Ba₂Sc₂O₅ [C2/m] was studied in MACE-MPA-0 (machine-learned potential) (remark: without LO-TO splitting), where its top optical phonon equals 580 cm-1.
Rb₂HfCl₄Br₂ [I4/m] was studied in r2SCAN meta-GGA, where its volume equals 31.5 Å³/atom.
GaTaO₄ (gallium tantalate) [F4̄3m] was studied in DFT (PBEsol) (remark: doubtful), where its hole mass (harmonic mean over directions) equals 3.516 m_e.
Cs₂BaPtO₄ [I4̄m2] was studied in OFR2, where its energy of formation equals -1.42 eV/atom.
Ti₂TaVGe₂ [P4̄m2] (fixed Ti₂ZrVGe₂ cell) was studied in DFT-LDA, where its density of states within about 0.2 eV of the Fermi level equals 0.555 states/eV per atom.
AuCuInGaTe₃Se [P1] was studied in HSE06 hybrid DFT, where its energy of formation equals -0.40 eV/atom.
Within PBEsol+D3(BJ), ZnHgSe2 [P3m1] is found to have a calculated band gap of 0.00 eV.
Ga₄AlN₄Sb [Imm2] was studied in HSE06 hybrid DFT, where its volume equals 13.5 Å³/atom.
Li₂InScSe₃S [P1] was studied in PET-MAD-S 1.6 (machine-learned potential), where its bulk modulus equals 34 GPa.
TiNb2Mo [F-43m] was studied in rSCAN, where its volume equals 16.8 Å³/atom.
ordered In₀.₂₅Ga₀.₅Al₀.₂₅Sb₀.₇₅As₀.₂₅ [P1] was studied in HSE06 hybrid DFT, where its highest zone-centre vibration of the computed cell equals 324.6 cm⁻¹ and its energy of mixing from In3AlSb3As and Ga3AlSb3As in the Cm structure equals 5.983 meV/atom.
NaYOsH₆ [F4̄3m] (12 GPa) was studied in DD-RSH-CAM, where its calculated band gap equals 5.19 eV.
ordered CaZn₀.₂₅Hg₀.₇₅As [P1] was studied in r2SCAN meta-GGA, where its mean electron mass equals 0.23 m_e.
Ag₂CS₃ [P2₁/m] was studied in DFT (PBEsol), where its energy of formation equals 0.14 eV/atom.
AgAl [I4₁/amd] (fixed AgIn cell) was studied in DFT (PBEsol), where its mean distance to the nearest neighbour equals 3.013 Å and its mean distance from the Al site to its 12 nearest neighbours equals 3.037 Å.
Within PET-MAD-S 1.6 (machine-learned potential), niningerite (magnesium sulphide) is found to have a volume of 17.6 Å³/atom. Measurements on it find a volume of 17.61 Å³/atom (diffraction).
Within DFT (PBEsol), LaFe₂Ga₂ [I4/mmm] is found to have a lowest optical phonon at the zone centre (negative if imaginary) of 83.00 cm⁻¹.
LiThNSe [R-3m] (+2.25% shear strain between [11-20] and [1-100]) was studied in PBE0-1/3, where its lowest optical phonon at the zone centre (negative if imaginary) equals 85.26 cm⁻¹.
Within MACE-MPA-0 (machine-learned potential), ZrIrAuIn [F4̄3m] is found to have an elastic constant C11 of 132.1 GPa, an elastic constant C12 of 143.5 GPa and an elastic constant C44 of 28.20 GPa.
Within DFT (PBEsol), Cu2Ga2Se3S [C2] is found to have a calculated band gap of 0.32 eV. Experimentally, CuGaS0.5Se1.5 (alloy, I-42d) has an optical gap of 1.67 eV (absorption).
CsHO [Cmc2₁] (fixed RbHO cell) was studied in DFT-LDA, where its mean electronic relative permittivity equals 3.332 and its long-wavelength refractive index (mean over directions) equals 1.825.
Within revPBE0, Ba₂SrV₂O₈ [R3̄m] is found to have a volume of 15.8 Å³/atom.
ZrScAu2 [P4mm] was studied in RPA@r²SCAN (remark: doubtful: the cell and its end members may not have kept one structure), where its energy of mixing from ZrAu and ScAu in the P4/nmm structure equals 39.44 meV/atom.
Ca₄AsPF₂ [Pmm2] was studied in r2SCAN meta-GGA, where its density equals 2.905 g/cm³, its mean distance to the nearest neighbour equals 2.630 Å, its lattice constant a equals 3.930 Å, its lattice constant b equals 4.305 Å, its lattice constant c equals 10.28 Å and its mean distance from P to its 7 nearest neighbours equals 2.956 Å.
Within PET-OMat-S (machine-learned potential), Na2Li2SSe [P4mm] is found to have a shear modulus (Hill average) of 22.67 GPa, a Young's modulus (Hill average) of 55.09 GPa, an elastic constant C11 of 71.11 GPa, an elastic constant C12 of 6.06 GPa, an elastic constant C13 of 19.01 GPa and an elastic constant C33 of 59.47 GPa.
Within HSE06 hybrid DFT, ordered NbAs₀.₁₂₅P₀.₈₇₅ [Cmm2] ((010) biaxial strain, ε∥ = +1.6%, ε⊥ = 0) is found to have a calculated band gap of 0.00 eV.
NaVOBr₃Cl [P1] was studied in TM (remark: doubtful: it includes the strain energy of another functional's geometry), where its energy of formation equals -1.48 eV/atom.
ordered Cd₀.₂₅Hg₀.₇₅S₀.₇₅Te₀.₂₅ [Pmn2₁] was studied in r2SCAN meta-GGA, where its highest zone-centre vibration of the computed cell equals 272.1 cm⁻¹ and its energy of mixing from Hg4S3Te and Cd4S3Te in the Pmn21 structure equals 2.938 meV/atom.
Hg₃SnSeTe₃ [P4/mmm] was studied in r2SCAN meta-GGA, where its energy of formation equals -0.11 eV/atom.
MgPb₃SnS₅ [R3m] (-3.6% strain along [0001], no Poisson relaxation) was studied in DFT-LDA, where its energy relative to the unstrained cell equals 9.687 meV/atom and its uniaxial stress, positive in tension equals -3.824 GPa.
Within r2SCAN meta-GGA, ZrPt₂Zn [Fm3̄m] is found to have a density of 13.70 g/cm³, a mean distance to the nearest neighbour of 2.781 Å, a lattice constant a of 6.424 Å and a mean distance from the Pt site to its 8 nearest neighbours of 2.781 Å.
cubic manganese hexafluorozirconate was studied in DFT (PBEsol) (remark: without LO-TO splitting), where its top optical phonon equals 628 cm-1.